At the DFT-PBEsol level, Ge<sub>3</sub>C [R-3m] ((0001) biaxial strain, ε = +1.6%) shows a near-Fermi-level density of states (DOS, window half-width ≈ 0.2 eV) of 0.087 states/eV per atom, an E<sub>strain</sub> of 5.315 meV atom⁻¹ and a mean biaxial stress (tension positive) of 3.091 GPa. At the DFT (LDA) level, RbZnAs [P-6m2] shows a G<sub>VRH</sub> of 28.28 GPa, a Young's modulus (Voigt–Reuss–Hill average) of 69.59 GPa, an elastic stiffness constant C<sub>11</sub> of 103.5 GPa, an elastic stiffness constant C<sub>12</sub> of 32.53 GPa and an elastic stiffness constant C<sub>13</sub> of 15.78 GPa. At the DFT-r2SCAN level, ordered CdNSe<sub>1.5</sub>S<sub>1.5</sub> [P1] (remark: doubtful: it includes the strain energy of another functional's geometry) shows a formation energy referenced to the R-3 phases of CdNSe<sub>3</sub> and CdNS<sub>3</sub> of -3.158 meV atom⁻¹. According to MACE-MPA-0 (machine-learned potential), ordered Mg<sub>0.2</sub>Zn<sub>0.8</sub>O [I-4m2] has a volume per atom of 12.4 Å3/atom. At the DFT-r2SCAN level, TaCr<sub>2</sub>SiC<sub>4</sub> [P3m1] (at 4.5 GPa) shows a net spin moment of 0.45 Bohr magnetons per atom. According to DFT-PBEsol, Cr<sub>4</sub>N [Cmmm] (at 2.5 GPa) has a minimum optical phonon frequency ω<sub>min</sub> at the Γ point (imaginary modes negative) of 62.45 cm-1. At the DFT (LDA) level, GaAl<sub>2</sub>N<sub>3</sub> [I4/mmm] ((001) biaxial strain, ε = +0.8%) shows an E<sub>strain</sub> of 1.599 meV atom⁻¹ and a mean biaxial stress (tension positive) of 3.674 GPa. At the DFT-HSE06 level, TaMoPtNi [Pmmm] shows a theoretical E<sub>gap</sub> of 0.00 eV. According to DFT-PBEsol, ordered Cd<sub>0.4</sub>Mg<sub>0.6</sub>S<sub>0.2</sub>Te<sub>0.8</sub> [R3m] (remark: without LO-TO splitting) has a maximum zone-center phonon frequency (no LO-TO splitting) of 284 cm-1. At the DFT-PBEsol level, Cu3Au-type Ni<sub>3</sub>Sn shows a volume per atom of 12.4 Å3/atom. Experimentally, Ni3Sn (Pm-3m) has a volume of 13.03 Å³/atom (diffraction). According to DFT-r2SCAN, AgSn<sub>2</sub>Te<sub>3</sub> [Immm] (+3% strain along the [010] axis, no transverse cell relaxation) has a near-Fermi-level density of states (DOS, window half-width ≈ 0.2 eV) of 0.389 states/eV per atom, an E<sub>strain</sub> of 7.701 meV atom⁻¹ and a uniaxial normal stress (compression negative) of 2.582 GPa. At the DFT-r2SCAN level, Sc<sub>2</sub>Pd<sub>3</sub>Pt [R-3m] (in the Sc<sub>2</sub>Co<sub>3</sub>Pt lattice) shows a minimum optical phonon frequency ω<sub>min</sub> at the Γ point (imaginary modes negative) of -109.0 cm-1. According to HISS, Ru6ZnSi [P4/mmm] has a volume per atom of 13.0 Å3/atom. At the DFT-r2SCAN level, Ir2Ni [Immm] (remark: without LO-TO splitting) shows a maximum zone-center phonon frequency (no LO-TO splitting) of 217 cm-1. According to PBEsol+D3(BJ), N [P63/mmc] has a minimum optical phonon frequency ω<sub>min</sub> at the Γ point (imaginary modes negative) of -46.60 cm-1. According to DFT-PBEsol, K2Li3I5 [C2/m] has an ε<sub>s</sub> of 8.3. At the HISS level, CdVAlO<sub>4</sub> [Imma] shows a net spin moment of 0.29 Bohr magnetons per atom. According to RPA@r2SCAN, LiO [P-6m2] (remark: doubtful: it includes the strain energy of another functional's geometry) has an E<sub>f</sub> of -1.58 eV per atom. In experiments on Li2O2 (P63/mmc), the formation enthalpy is -151.2 kcal/mol (298 K). At the mBEEF level, ZnPt<sub>2</sub>Ga [I4/mmm] shows a volume per atom of 14.0 Å3/atom. According to DFT-PBEsol, Fe<sub>2</sub>CoPt<sub>3</sub> [P2/m] has a net spin moment of 1.46 Bohr magnetons per atom. According to TASK, KRbCdSnCl<sub>6</sub> [R3] has a theoretical E<sub>gap</sub> of 3.38 eV. At the MS2 level, TiCo<sub>2</sub>Sn [Fm-3m] (in the HfCo<sub>2</sub>Sn lattice) shows a net spin moment of 0.50 Bohr magnetons per atom. In experiments on unstrained TiCo2Sn (full Heusler, Fm-3m), the saturation moment per atom is 0.49 μB. At the DFT-HSE06 level, ordered Hg<sub>0.5</sub>Cd<sub>0.5</sub>Te [Pmc2<sub>1</sub>] shows a theoretical minimum direct energy gap of 0.721 eV. According to BLYP, SrNiAuZn [R3m] has a theoretical E<sub>gap</sub> of 0.00 eV. According to SCAN+rVV10, MoCr<sub>7</sub> [I4/mmm] ((001) biaxial strain, ε = +2%) has a theoretical E<sub>gap</sub> of 0.00 eV. At the LMBJ level, AgBiSTe [R3m] (remark: doubtful) shows an effective mass of electrons of 0.22 m₀. According to PBEsol+SOC, ordered HfSi<sub>0.5</sub>Ge<sub>0.5</sub> [Amm2] has a near-Fermi-level density of states (DOS, window half-width ≈ 0.2 eV) of 0.232 states/eV per atom. According to DFT-PBEsol, ordered Hf<sub>0.5</sub>Ti<sub>0.5</sub>Nb<sub>4</sub> [Cmmm] ((010) biaxial strain, ε = +1.5%) (remark: without LO-TO splitting) has a maximum zone-center phonon frequency (no LO-TO splitting) of 221 cm-1. According to TASK, ordered Ga<sub>0.5</sub>Al<sub>0.5</sub>BP<sub>2</sub> [Amm2] ((001) biaxial strain, ε = -2%) has a theoretical E<sub>gap</sub> of 0.97 eV. At the DFT-HSE06 level, ordered In<sub>0.25</sub>Ga<sub>0.75</sub>P<sub>0.75</sub>Sb<sub>0.25</sub> [P3m1] (at 1 GPa) shows a theoretical minimum direct energy gap of 0.372 eV. According to SevenNet-l3i5 (machine-learned potential), RuPtNiAl3 [P4mm] (remark: without LO-TO splitting) has a maximum zone-center phonon frequency (no LO-TO splitting) of 341 cm-1. At the PET-OMAD-S (machine-learned potential) level, BeCdSi<sub>2</sub>As<sub>4</sub> [I-4] shows a G<sub>VRH</sub> of 39.68 GPa, a Young's modulus (Voigt–Reuss–Hill average) of 100.3 GPa, an elastic stiffness constant C<sub>11</sub> of 108.0 GPa, an elastic stiffness constant C<sub>12</sub> of 52.07 GPa, an elastic stiffness constant C<sub>13</sub> of 53.12 GPa and an elastic stiffness constant C<sub>33</sub> of 105.4 GPa.